Formula	Space group	Functional	Volume per atom [Å^3/atom]	experimental value
La3Ce2ThP6	C2/m, no. 12	r2SCAN+rVV10	27	-
Zn(H2PO4)2·2H2O	P2_1/c, no. 14	r2SCAN+rVV10	9	-
silver hydrogen phosphate	P3_112, no. 151	DFT (r2SCAN)	12	volume 12.46 Å³/atom (diffraction)
CuAg8	C2/m, no. 12	DFT (r2SCAN)	17	-
Zn3Co2Fe12O24	Imm2, no. 44	r2SCAN+U	11	-
HoTm5N6	C2/m, no. 12	DFT (r2SCAN)	14	-
Cu3Ni(OH)6Cl2	R-3m, no. 166	r2SCAN+U	10	-
Zr3Fe8Al	R3m, no. 160	DFT (r2SCAN)	14	-
BaAg2SnTe4	I222, no. 23	r2SCAN+rVV10	34	-
TlInZrBr6	P-31c, no. 163	r2SCAN+rVV10	36	-
TiNb3C2P2	P3m1, no. 156	DFT (r2SCAN)	13	-
Cs2LiF3	C2/m	DFT (r2SCAN)	21	-